Simulation summary

With r2SCAN meta-GGA, we obtain for Li6O2BrCl (P4/mmm) (2 + 2 superlattice) a volume of 11.8 Å³/atom.
Calculations on Ta (Im-3m) with PET-OMAD-S (machine-learned potential) yield a volume of 17.7 Å³/atom. In the lab, Ta (Im-3m) shows a volume of 18.01 Å³/atom (diffraction).
With PET-OMAD-S (machine-learned potential), we obtain for TiNbRu2Al4 (P-4m2) (remark: doubtful: it relaxed to a cell whose proportions differ from the given one's by over 8%) a volume of 14.6 Å³/atom.
With MACE-MPA-0+D3(BJ) (machine-learned potential), we obtain for CsLaHfZrO6 (Amm2) (2:2 superlattice) a volume of 14.6 Å³/atom.
Calculations on In2PBr (Pmn21) with SevenNet-0 (machine-learned potential) (remark: doubtful: it relaxed to a cell whose proportions differ from the given one's by over 8%) yield a volume of 29.2 Å³/atom.
With PBE+D3(BJ), we obtain for SbTaC2 (P63mc) a volume of 17.7 Å³/atom.
Calculations on MgCdHg4Se6 (C2) (1:1 superlattice) with GGA-PBEsol yield a volume of 24.9 Å³/atom.
With GGA-PBEsol, we obtain for SrS2 (I4/mmm) a volume of 25.2 Å³/atom.
Calculations on TaNbMo2As4 (P-1) (2:2 superlattice) with GGA-PBE yield a volume of 17.3 Å³/atom.
With CHGNet 0.3.0 (machine-learned potential), we obtain for LiSc (P4/nmm) (4:4 superlattice) a volume of 22.3 Å³/atom.
Calculations on InAlPSb (P3m1) with GGA-PBE yield a volume of 27.9 Å³/atom.
With PET-OMAD-S (machine-learned potential), we obtain for Cd2ZnS3 (P3m1) a volume of 22.8 Å³/atom.